Calculated properties

fluorite-type CoSi2, external pressure of 2 GPa; PBE; volume: 13 Å³ per atom [measured: CoSi2 (Fm-3m) at ambient pressure: volume 12.87 Å³/atom (diffraction)]
KYS2 in R-3m, No. 166, under biaxial strain of -0.75% in the (0001) plane; PBEsol; B0: 49 GPa